Formula  Symmetry  Case  Method  Remark  Result  observed
triclinic Ba2LaRuO6  No. 2  at 4 gigapascals  hybrid DFT (HSE06)  not the ground state  atomic volume 15.1 Å3/atom  Ba2LaRuO6 (P-1) at ambient pressure: volume 15.59 Å³/atom (diffraction)
monoclinic InAl4P5  No. 8  -  MS-B86bl  doubtful  CBM effective mass 0.35 m₀  -
orthorhombic W3Mo  No. 71  -  DFT-PBEsol  -  bulk resistivity at room temperature 5.2 μΩ·cm  -
tetragonal CaRuRhAs2  No. 119  -  hybrid DFT (HSE06)  without LO-TO splitting  maximum zone-center phonon frequency (no LO-TO splitting) 268 cm^-1  -
cubic Ba2AlBiO6  No. 225  lattice fixed to that of Ba2ScBiO6  DFT (r2SCAN)  -  ⟨d_NN⟩ 2.224 angstrom; average nearest-neighbor distance at the 6-coordinate Al site 2.021 angstrom  -
tetragonal CaRu2Zn2B  No. 123  -  DFT (r2SCAN)  -  ρλ along the c-axis 14.80 10⁻¹⁶ Ω m²  -
zinc-blende CdTe  F-43m  +1% uniaxial strain along [001]  MS2  -  ΔE vs. the undeformed cell 0.274 meV atom⁻¹; uniaxial stress (+ tensile, − compressive) 0.246 GPa  -
monoclinic Sn2PtS3Se3  No. 8  -  r2SCAN+rVV10  without LO-TO splitting  maximum zone-center phonon frequency (no LO-TO splitting) 329 cm^-1  -
rhombohedral Ba2In3Ge  No. 166  -  DFT-PBEsol  -  lowest q = 0 optical phonon frequency ν_opt (minus sign if imaginary) 48.65 cm^-1  -
tetragonal Mg5ZnO6  No. 123  -  DD-r2SCANH  -  computed energy gap 6.28 eV  -
ZnSiN2  I-42d  +2.4% biaxial strain in the (001) plane, other dimensions held  DFT-PBEsol  -  lowest q = 0 optical phonon frequency ν_opt (minus sign if imaginary) 172.2 cm^-1; one-third of the trace of the high-frequency dielectric tensor 5.344; directionally averaged long-wavelength refractive index 2.312; refractive index difference n_e − n_o -0.039  ZnSiN2 (Pna21): refractive index 2.179 (film, at 676.4 nm, in the basal plane, TE min guided mode, assumed to be n_x)
tetragonal Ti2Ni  No. 139  -  WC  -  density of electronic states g(E) within roughly 0.2 eV on either side of the Fermi level 0.779 states/eV per atom; average v_F 3.357 10⁵ m/s  -